| formula | symmetry | case | observed | theory | remark | total magnetic moment per atom [μ_B/atom] |
|---|---|---|---|---|---|---|
| MnIr2Co | P4/mmm | - | - | PBEsol+SOC | - | 0.5 |
| Ta-Fe-Ni compound TaFeNi2 | No. 123 | - | - | DFT (LDA) | - | 0.1 |
| Mn-Nb-Co compound MnNbCo4 | No. 216 | 1/1 superlattice | - | DFT-r2SCAN | - | 1.5 |
| Cr-Cu-In compound CrCu2In | No. 225 | - | - | DFT-PBEsol | - | 0.8 |
| Cr2As | Fm-3m | - | - | DFT-HSE06 | not the ground state | 2.3 |
| chromium zirconium tantalum carbide CrZrTaC3 | No. 44 | - | - | optPBE-vdW | - | 0.3 |
| CoPt3 | Pm-3m | - | saturation moment per atom = 0.61 μB | LDA (VWN) | - | 0.7 |
| potassium erbium oxide KErO2 | No. 166 | - | - | DFT-HSE06 | - | 0.8 |
| C1 Cu1 In1 Tb1 Y1 | No. 25 | 2/2 superlattice | - | DFT-HSE06 | - | 1.3 |
| Ir4Co3Ni3 | P4/mmm | 1 + 1 superlattice | - | rev-vdW-DF2+SOC | doubtful | 0.4 |
| cesium manganese cadmium bromide Cs2MnCdBr6 | No. 164 | 1/1 superlattice | - | DD-r²SCANH | - | 0.5 |
| hafnium titanium bromide HfTiBr6 | No. 162 | - | - | rev-vdW-DF2 | doubtful: the k-mesh, or the interpolation on it, may be too coarse | 0.1 |
| iron chloride FeCl2 | - | 2D sheet, parallel bilayer, Cl-on-Cl stacking | - | rev-vdW-DF2 | - | 1.3 |
| Cr-Co compound Cr3Co | No. 223 | - | - | DFT-PBEsol | - | 0.3 |
| Ti-Fe-Rh compound Ti2FeRh | No. 225 | - | - | WC | - | 0.1 |
| Mn-Co-Ni compound Mn2CoNi | No. 65 | - | - | DFT-PBEsol | - | 0.6 |